Computed values

formula  symmetry  system  functional  remark  result  experiment
WZr3Si2Ge2  No. 6  lattice fixed to that of WTi3Si2Ge2  GGA-PBEsol  -  density of electronic states g(E) within roughly 0.2 eV on either side of the Fermi level 0.552 states/eV per atom  -
AgIn  No. 156  -  r²SCAN  doubtful  density of electronic states g(E) within roughly 0.2 eV on either side of the Fermi level 0.322 states/eV per atom; Fermi-surface average of vF 10.70 10⁵ m/s  -
Sr2ZrSnO6  No. 12  -  LDA  -  K0 170 GPa  -
fcc Ca  No. 225  -  GGA-PBE  -  mass density 1.576 g/cm³; mean nearest-neighbour distance 3.909 Å; lattice parameter a 5.528 Å; mean distance d_avg of the 12 nearest atoms from the Ca site 3.909 Å  density 1.55 g/cm³ (α, 300 K), a = 5.582 Å (293 K)
ordered Si0.5Ge2.5N4  No. 6  +0.75% strain applied along the [001] axis  GGA-PBEsol  -  mean atomic volume 12 Å3/atom  -
triclinic Mg2B2O5  -  -  RPBE+D3  -  calculated minimum direct band gap 5.426 eV  -
PtNiSi2  No. 26  -2.4% strain applied along the [010] axis  GGA-PBEsol  -  lattice parameter a 3.494 Å; b 5.638 Å; lattice parameter c 5.369 Å; mass density 9.732 g/cm³; mean nearest-neighbour distance 2.306 Å; distance from nickel to the closest atom in its first coordination shell 2.276 Å  -
Cs2HgO2  No. 139  -  MACE-MPA-0 (machine-learned potential)  -  ΔEf -1.1 eV atom⁻¹  -
wurtzite AlAs  -  -  r²SCAN  -  K0 76 GPa  AlAs (zincblende, F-43m): bulk modulus 77 GPa
TiSnS4  -  sheet  RPBE  -  ionization energy 6.4 eV  -
W3ReO12  No. 25  -  GGA-PBEsol  -  mean atomic volume 14 Å3/atom  -
ordered PbHf0.5Ti0.5O3  No. 99  pressure: 15 GPa  GGA-PBE  -  (V − V0)/V0 -9.505 %  -
Ce2CuS4  I4/mmm  -  GGA-PBEsol  -  net magnetization 0.2 μB per atom  -
brucite-type H2CoO2  -  (0001) biaxial strain, ε = +1.6%  r²SCAN+rVV10  -  mean atomic volume 8 Å3/atom  -
hexagonal close-packed Mg  -  (0001) biaxial strain, ε = +2%  EAM (force field)  -  lowest zone-center optical phonon frequency (negative if imaginary) 156.6 cm⁻¹  -
CsCl-type CsBr  Pm-3m  +1.2% biaxial strain in the (110) plane  GGA-PBEsol  -  static εr 8  unstrained CsBr (Pm-3m): static permittivity 6.67
TaC  No. 156  -  RPBE  -  density of electronic states g(E) within roughly 0.4 eV on either side of the Fermi level 0.394 states/eV per atom  -
HfZrTiS6  -  two-dimensional crystal  GGA-PBE  -  lattice parameter a 6.213 Å; mean nearest-neighbour distance 2.480 Å; thickness d from the bottommost to the topmost atom 2.872 Å  -
Li2GaAlO4  C2/m  -  GGA-PBE  -  distance from aluminum to the closest atom in its first coordination shell 1.942 Å; maximum distance from Al to its first-shell neighbors 1.951 Å  -
GeCuTe2  No. 123  -  PET-OMat-S (machine-learned potential)  -  Hill shear modulus 21.35 GPa; Hill Young's modulus EH 56.68 GPa; elastic tensor component C11 79.18 GPa; elastic tensor component C12 61.42 GPa; elastic tensor component C13 23.90 GPa; elastic tensor component C33 115.6 GPa  -
NaTlZn2F6  No. 25  -  GGA-PBE  -  electron band mass 0.63 m_e  -
ZrSi2O6  C222  -  SevenNet-l3i5 (machine-learned potential)  -  mean atomic volume 18 Å3/atom  -
1T-HfSe2  No. 164  -  r²SCAN  -  calculated VBM–CBM gap 0.6 eV  band gap 1.22 eV (CdI2-type layered hexagonal, single crystal, 300 K, optical absorption)
ordered Ta0.5Nb0.5C  No. 187  -  GGA-PBEsol  doubtful: it includes the strain energy of another functional's geometry  ΔEf -0.4 eV atom⁻¹  -
Li2MnCoP2  P-4m2  -  r²SCAN+rVV10  -  ΔEf -0.6 eV atom⁻¹  -
chalcopyrite ZnGeSb2  I-42d  -  PET-OMAD-S (machine-learned potential)  -  mean atomic volume 28 Å3/atom  -
PbZrO3  P4mm  on the lattice of PbTiO3  rev-vdW-DF2  -  K0 215 GPa  unstrained PbZrO3 (orthorhombic perovskite, Pbam): bulk modulus 154 GPa
IrPtCu6  No. 187  -  GGA-PBE  -  density of electronic states g(E) within roughly 0.2 eV on either side of the Fermi level 0.594 states/eV per atom  -
double perovskite Cs2AgInF6  -  -1.5% strain applied along the [001] axis  GLLB-SC  -  electron band mass 0.50 m_e  -
double perovskite Ba2CoReO6  -  -  PBE+U  -  maximum local spin moment 2.313 Bohr magnetons  -
CaMg2Sb2  No. 164  lattice fixed to that of CaMg2Bi2  LDA  -  calculated minimum direct band gap 1.272 eV  -
rutile SnO2  P42/mnm  -1% biaxial strain in the (001) plane  PBE+D3(BJ)  -  strain energy per atom 2.277 meV/atom; mean biaxial stress (tension positive) -2.964 GPa  -